Calculations on CaInO2I (space group C2/m, monoclinic) with hybrid DFT (HSE06) yield an atomic volume of 21 A^3/atom.

With DFT (r2SCAN), we obtain for Zn2InGa3O8 (space group R-3m, rhombohedral) an atomic volume of 11 A^3/atom.

With CHGNet 0.3.0 (machine-learned potential), we obtain for Mg2SeTe (space group P3m1) (-1.5% biaxial strain in the (0001) plane) an atomic volume of 30 A^3/atom.

With hybrid DFT (HSE06), we obtain for Cr2MoRh9 (space group P-3m1, trigonal) (remark: doubtful) an atomic volume of 14 A^3/atom.

Calculations on Cu3AsSeS3 (space group R3m, rhombohedral) with hybrid DFT (HSE06) yield an atomic volume of 19 A^3/atom.

Calculations on Hf2NbTe2 (space group I4/mmm, tetragonal) with optB88-vdW yield an atomic volume of 25 A^3/atom.

With DFT (PBEsol), we obtain for NaIn2GaI4 (space group P2/m, monoclinic) (-0.75% uniaxial strain along [001]) an atomic volume of 36 A^3/atom.

Calculations on GeSi3O8 (space group C2/m, monoclinic) with DFT (PBEsol) yield an atomic volume of 8 A^3/atom.

Calculations on PbZn4SeTe4 (space group I4/mmm, tetragonal) with PET-MAD-S 1.6 (machine-learned potential) yield an atomic volume of 25 A^3/atom.

Calculations on Ba2Sn3PbO6 (space group P1, triclinic) with BEEF-vdW yield an atomic volume of 23 A^3/atom.

With MACE-MPA-0 (machine-learned potential), we obtain for Na2CdSnS4 (space group I-4, tetragonal) an atomic volume of 28 A^3/atom.

Calculations on LuCuGe (space group P63mc, hexagonal) with DFT (PBEsol) yield an atomic volume of 17 A^3/atom.

Calculations on B3P2Sb (space group P3m1, trigonal) (+0.5% biaxial strain in the (0001) plane) with hybrid DFT (HSE06) yield an atomic volume of 14 A^3/atom.

With r²SCAN+rVV10, we obtain for güggenite (MgCu2O3) an atomic volume of 10 A^3/atom. Measurements on it find a volume of 9.94 Å³/atom (diffraction).

Calculations on Cd5MgS6 (space group C2/m, monoclinic) with DFT (r2SCAN) yield an atomic volume of 20 A^3/atom.

With r²SCAN+rVV10, we obtain for NiAsTe (space group Pmn21) an atomic volume of 19 A^3/atom.

With PET-MAD-S 1.6 (machine-learned potential), we obtain for CsAuZnTeSe (space group C2/m, monoclinic) an atomic volume of 32 A^3/atom.

Calculations on AlCo2Ni (space group P4/mmm, tetragonal) with r²SCAN-L yield an atomic volume of 11 A^3/atom.

Calculations on C2F6S (space group P21/m, monoclinic) (at 4 GPa) with BEEF-vdW yield an atomic volume of 12 A^3/atom.

With PET-OMat-S (machine-learned potential), we obtain for MgTiCuZn (space group F-43m, cubic) (at 5 GPa) an atomic volume of 15 A^3/atom.

With r²SCAN+SOC, we obtain for PbCd4Se5 (space group I-4, tetragonal) an atomic volume of 31 A^3/atom.

Calculations on Sc3Rh2Ag (space group P4/mmm, tetragonal) with MACE-MPA-0 (machine-learned potential) yield an atomic volume of 18 A^3/atom.

Calculations on CdHg4SeTe4 (space group R3m) (+1.5% biaxial strain in the (11-20) plane) with DFT (r2SCAN) yield an atomic volume of 35 A^3/atom.

With DFT (r2SCAN), we obtain for Zr2CuP (space group Amm2) an atomic volume of 17 A^3/atom.